Computed values

Task: estimate the r2SCAN+SOC result for tetragonal ordered Hf0.5Zr0.5TaGe (I4mm, no. 107).
Answer: formation enthalpy -0.67 eV/atom

Q: What does r2SCAN+SOC give for Y2TiRh3 (P4/mmm)?
A: The formation enthalpy is -0.81 eV/atom.

Task: estimate the MACE-MPA-0 (machine-learned potential) result for Mg2HfTiO6 (R3).
Answer: formation enthalpy -3.22 eV/atom

Q: What does vdW-DF3-opt1 give for tetragonal Hf2Ru (I4/mmm, no. 139)?
A: The formation enthalpy is -0.49 eV/atom.

Q: What does LDA+SOC give for trigonal LiYSTe (P3m1, no. 156)?
A: The formation enthalpy is -1.63 eV/atom.

Q: What does LAK give for D022-Mn3Ga (I4/mmm, no. 139) (remark: doubtful: it includes the strain energy of another functional's geometry)?
A: The formation enthalpy is -0.06 eV/atom.

Task: estimate the DFT (LDA) result for C40 VSi2 (P6222) (remark: doubtful: it includes the strain energy of another functional's geometry).
Answer: formation enthalpy -0.57 eV/atom
In the lab, it shows a formation enthalpy of -125.52 kJ/mol, or -0.43364 eV/atom (298 K).

Q: What does DFT-HSE06 give for tetragonal AgCuZn4 (P4/mmm, no. 123)?
A: The formation enthalpy is 0.12 eV/atom.

Task: estimate the DFT-PBEsol result for hexagonal Ru5Ni (P-6m2, no. 187).
Answer: formation enthalpy 0.05 eV/atom

Q: What does PET-OMat-S (machine-learned potential) give for PdAuAgGa (I-4m2)?
A: The formation enthalpy is -0.24 eV/atom.

Q: What does DFT (LDA) give for trigonal TiWC (P31m, no. 157)?
A: The formation enthalpy is -0.55 eV/atom.

Task: estimate the DFT-r2SCAN result for hexagonal CaYPt4Ga2 (P-6m2, no. 187).
Answer: formation enthalpy -1.01 eV/atom

Q: What does DFT (LDA) give for tetragonal BaAlAu2Zn (I-4m2, no. 119)?
A: The formation enthalpy is -0.55 eV/atom.

Q: What does rev-vdW-DF2 give for monoclinic TaIn2F8 (C2/m, no. 12)?
A: The formation enthalpy is -2.71 eV/atom.

Task: estimate the DFT-HSE06 result for ZrPtGe (F-43m) (remark: doubtful: it includes the strain energy of another functional's geometry).
Answer: formation enthalpy -1.21 eV/atom

Task: estimate the DFT-HSE06 result for rhombohedral ordered Cd0.75Mg0.25Se (R3m, no. 160).
Answer: formation enthalpy -0.93 eV/atom

Task: estimate the DFT-PBEsol result for ScAgS2 (P-421m).
Answer: formation enthalpy -1.25 eV/atom

Q: What does PET-MAD-S 1.6 (machine-learned potential) give for orthorhombic Pt2PdB (Imma, no. 74)?
A: The formation enthalpy is -0.21 eV/atom.

Task: estimate the PET-OMAD-S (machine-learned potential) result for ε-Ag3Sn (Pmmn).
Answer: formation enthalpy -0.05 eV/atom
In experiments on it, the formation enthalpy is -18.76 kJ/mol (298.15 K, solid-state EMF at 327-427 K).

Q: What does r2SCAN+D3(BJ)-ATM give for La2ZnHgHf2As6 (Pm)?
A: The formation enthalpy is -1.03 eV/atom.

Q: What does OFR2 give for orthorhombic TaMo4N5 (Amm2, no. 38)?
A: The formation enthalpy is -0.72 eV/atom.

Task: estimate the PET-OMAD-S (machine-learned potential) result for hexagonal GaAs (P6_3/mmc, no. 194).
Answer: formation enthalpy -0.02 eV/atom
In the lab, GaAs (F-43m) shows a formation enthalpy of -71 kJ/mol, or -0.368 eV/atom (298 K).

Q: What does DFT-HSE06 give for Mg3Mn2FePt6 (Cmmm) (remark: not the ground state)?
A: The formation enthalpy is -0.84 eV/atom.

Task: estimate the DFT-PBEsol result for tetragonal Hg6S3Se2Te (P-4m2, no. 115).
Answer: formation enthalpy -0.18 eV/atom